At the PET-OMAD-S (machine-learned potential) level, Cd2GeSiN4 (space group I-42m) (-1.5% biaxial strain in the (001) plane) shows a volume of 12 A^3/atom.
At the HISS level, YPdAu4 (space group No. 216) shows a volume of 19 A^3/atom.
At the DFT (PBEsol) level, TaAg8 (space group I4/mmm) (-0.8% biaxial strain in the (001) plane) shows a volume of 17 A^3/atom.
At the MACE-MPA-0+D3(BJ) (machine-learned potential) level, silane (space group No. 217) (-1.6% biaxial strain in the (111) plane) shows a volume of 12 A^3/atom.
At the HSE06 hybrid DFT level, Ta2IrCo3Ni2 (space group No. 65) shows a volume of 13 A^3/atom.
At the DFT (PBEsol) level, CaAuBi (space group No. 186) (+3% biaxial strain in the (0001) plane) shows a volume of 26 A^3/atom. Experimentally, unstrained CaAuBi (F-43m) has a volume of 26.80 Å³/atom (diffraction).
At the PET-OMat-S (machine-learned potential) level, Ti4AlGeC2 (space group No. 187) shows a volume of 14 A^3/atom.
At the SevenNet-0 (machine-learned potential) level, Ba3Nb2ZrO9 (space group No. 164) shows a volume of 15 A^3/atom.
According to DFT (PBEsol), TaAs2 (space group C2/m) has a volume of 18 A^3/atom.
At the GFN1-xTB (tight binding) level, SnGe (space group F-43m) shows a volume of 28 A^3/atom.
According to DFT-LDA, α-cristobalite silica (space group No. 92) has a volume of 14 A^3/atom. Experiment gives it a volume of 14.27 Å³/atom (diffraction).
According to r2SCAN+D3(BJ)+SOC, C28H10F8Se4 (space group P21/c) has a volume of 12 A^3/atom.